- Zn2Si in Fm-3m, -2% biaxial strain in the (001) plane: HSE12s min. optical phonon freq. at Γ (imag. as negative) 133.9 1/cm
- ZnSe in Fm-3m, +2% biaxial strain in the (001) plane: HSE03 mean atomic volume 19.5 Å^3/atom [experimental value: unstrained ZnSe (F-43m): volume = 22.55 Å³/atom (diffraction)]
- CsNaCrCl6 in No. 149: r²SCAN ρ_calc 2.367 g/cm^3, ⟨d_NN⟩ 2.487 Å, lattice constant a 6.732 Å, length of lattice vector c 7.516 Å, mean distance between the chromium site and the 6 closest atoms 2.308 Å
- Ga2IBr in No. 12: rVV10 (remark: doubtful: the gap is so narrow that the bands may be crossed or inverted) theoretical electronic band gap 0.12 eV